DFT results

Crystal & Symmetry & Case & Functional & Result & experiment \\
\hline
trigonal LaPtAlO6 & P312, #149 & - & PBEsol & formation enthalpy -1.99 eV atom⁻¹ & - \\
orthorhombic silver metasilicate (Ag2SiO3) & P2_12_12_1, #19 & +1.5% biaxial strain in the (001) plane & B3LYP & calculated band-gap energy 2.46 eV & - \\
monoclinic ScAuV2O7 & C2, #5 & - & r²SCAN & formation enthalpy -2.48 eV atom⁻¹ & - \\
monoclinic C13H10N4O5 & C2, #5 & at 1 GPa & rVV10 & atomic volume 9.1 Å³ per atom & C13H10N4O5 (C2) at ambient pressure: volume 9.89 Å³/atom (120 K, diffraction) \\